Simulation summary

According to revTPSS, SnSi3 (Fmm2) (+0.5% biaxial strain in the (001) plane) (remark: doubtful: the gap is so narrow that the bands may be crossed or inverted) has a computed smallest direct gap of 0.317 eV. According to GGA-PBEsol, rock salt lead(II) sulfide (+3% biaxial strain in the (001) plane) has an energy relative to the unstrained cell of 20.42 meV/atom and a mean in-plane stress, positive in tension of 3.965 GPa. At the DFT-LDA level, Hg3PbF8 (Pm-3m) shows a hole mass (harmonic mean over directions) of 2.337 m_e, a shear modulus (Hill average) of 23.03 GPa, a Young's modulus (Hill average) of 64.68 GPa, a highest zone-centre vibration of the computed cell of 366.1 cm⁻¹, a Poisson's ratio (Hill average) of 0.404 and a longitudinal speed of sound in a polycrystal of 3.902 km/s. At the WC level, MgZn2Se3 (I-4m2) shows a shear modulus (Hill average) of 19.45 GPa, a Young's modulus (Hill average) of 52.29 GPa, an elastic constant C11 of 89.26 GPa, an elastic constant C12 of 30.59 GPa and an elastic constant C13 of 47.75 GPa. At the GW (G0W0@PBE) level, CaCN2 (calcium cyanamide) (R-3m) shows a computed smallest direct gap of 6.191 eV. According to GGA-PBEsol, In4Sb3P (P-43m) has a shear modulus (Hill average) of 21.68 GPa, a Young's modulus (Hill average) of 56.42 GPa, a highest zone-centre vibration of the computed cell of 273.4 cm⁻¹, an energy of mixing from InP and InSb in the F-43m structure of 33.26 meV/atom, a Poisson's ratio (Hill average) of 0.301 and a Vickers hardness (empirical estimate) of 3.273 GPa. According to PET-OMAD-S (machine-learned potential), ZnHgSSe (R3m) has a volume of 23.7 Å³ per atom. According to r2SCAN+D3(BJ), GeSSe (P3m1) has a mean electron mass of 0.32 electron masses. According to PET-OMAD-S (machine-learned potential), C15 Cu2Mg has a shear modulus (Hill average) of 44.20 GPa, a Young's modulus (Hill average) of 114.7 GPa, an elastic constant C11 of 138.9 GPa, an elastic constant C12 of 72.54 GPa, an elastic constant C44 of 53.54 GPa and a Poisson's ratio (Hill average) of 0.298. As measured, it has a shear modulus of 36 GPa (Voigt average from measured stiffnesses), a C11 of 125 GPa, a C12 of 71.7 GPa and a C44 of 42.3 GPa. According to r²SCAN, delta-TiH2 (Fm-3m) (-4.5% biaxial strain in the (001) plane, other dimensions held) has a resistivity times mean free path, ρλ (in the basal plane) of 12.91 10⁻¹⁶ Ω m², a resistivity times mean free path, ρλ (along c) of 12.63 10⁻¹⁶ Ω m², an energy relative to the unstrained cell of 26.80 meV/atom and a mean in-plane stress, positive in tension of -15.38 GPa. According to PBE0, InScYN3 (P3m1) has a computed smallest direct gap of 3.917 eV. At the DFT-LDA level, α-GeTe (R3m) (+1% biaxial strain in the (11-20) plane) shows a volume of 26.8 Å³ per atom. In the lab, unstrained GeTe (Fm-3m) shows a volume of 27.27 Å³/atom (diffraction). At the PET-OMAD-S (machine-learned potential) level, CuPt-ordered In2PAs (R3m) (remark: without LO-TO splitting) shows a top optical phonon of 304 cm⁻¹. According to optB88-vdW, kotulskite (palladium monotelluride) (P63/mmc) (-2.4% uniaxial strain along [0001]) has a density of states within about 0.2 eV of the Fermi level of 0.540 states/eV per atom, a mean Fermi velocity of 5.581 10⁵ m/s, an energy relative to the unstrained cell of 3.725 meV/atom and a uniaxial stress, positive in tension of -2.220 GPa. At the GGA-PBEsol level, CoB (Pnma) (remark: doubtful: the average over energy may be far from the value at the Fermi level itself, and can even change the other way) shows a density of states within about 0.2 eV of the Fermi level of 0.193 states/eV per atom. At the WC level, LiH (lithium hydride) (Fm-3m) shows a computed band gap of 2.81 eV. According to Stillinger-Weber (force field), CdTe (cadmium telluride) (+0.8% uniaxial strain along [110]) has an energy relative to the unstrained cell of 0.274 meV/atom and a uniaxial stress, positive in tension of 0.317 GPa. At the GGA-PBEsol level, Al2Nb4CN (P-3m1) shows a density of states within about 0.2 eV of the Fermi level of 0.399 states/eV per atom, a shear modulus (Hill average) of 102.7 GPa, a Young's modulus (Hill average) of 259.2 GPa, an elastic constant C11 of 286.1 GPa, an elastic constant C12 of 74.52 GPa and an elastic constant C13 of 162.3 GPa. At the GGA-PBEsol level, rock salt calcium sulfide (Fm-3m) shows a bulk modulus of 62 GPa. When it is measured, the bulk modulus is 64 GPa. According to PET-OMat-S (machine-learned potential), Cu2InSb (P-6m2) has a lowest optical phonon at the zone centre (negative if imaginary) of 107.7 cm⁻¹. According to GGA-PBEsol, AlBN2 (P-4m2) (remark: doubtful: the cell and its end members may not have kept one structure) has an energy of mixing from BN and AlN in the F-43m structure of 335.1 meV/atom. According to DFT-LDA, BeZnSe2 (P-4m2) has a shear modulus (Hill average) of 40.73 GPa, a Young's modulus (Hill average) of 104.0 GPa, a highest zone-centre vibration of the computed cell of 525.9 cm⁻¹, an energy of mixing from ZnSe and BeSe in the F-43m structure of 24.21 meV/atom, a Poisson's ratio (Hill average) of 0.277 and a longitudinal speed of sound in a polycrystal of 5.100 km/s. At the r²SCAN level, MgCaK2F6 (Fm-3m) (remark: doubtful) shows a hole mass (harmonic mean over directions) of 3.307 m_e. According to r²SCAN, AlYN2 (P3m1) (+3% biaxial strain in the (0001) plane, other dimensions held) (remark: doubtful) has a hole mass (harmonic mean over directions) of 2.884 m_e.